Computed values

Formula  Symmetry  Case  Method  Result  measured
In2PAs  P-4m2  -  DFT (r2SCAN)  mean electron effective mass 0.04 m_e  -
BiSbSTe2  -  two-dimensional crystal, bilayer, 180° twist, Te on top of Te  MACE-MPA-0+D3(BJ) (machine-learned potential)  binding energy of the two layers 0.246 J/m²  -
Cr2RhCo  Fm-3m  -  DFT (PBEsol)  net magnetic moment 1.5 μB/atom  -
KLiTe  P4/nmm  -  DFT (PBEsol)  lattice constant a 4.775 Å; lattice constant c 7.646 Å; density 3.308 g/cm³; mean distance to the nearest neighbour 3.060 Å; mean distance from K to its 9 nearest neighbours 3.521 Å  a = 4.839, c = 7.717 Å (diffraction)